Computed values

We ran hybrid DFT (HSE06) on Li4NBr (R-3m) and found that its computed band gap is 2.79 eV.
When BaSbO3 (No. 148) is calculated with evGW@r2SCAN, the computed band gap is 1.85 eV. As measured, BaSbO3 (breathing-distorted cubic perovskite, Fm-3m) has a smallest direct gap of 2.54 eV (powder, 300 K, diffuse reflectance spectroscopy).
When Ag2Cu2Co (No. 156) (at a pressure of 16 GPa) is calculated with HISS, the computed band gap is 0.00 eV.
When Sc2Sr2O5 (No. 12) is calculated with B1WC, the computed band gap is 5.06 eV.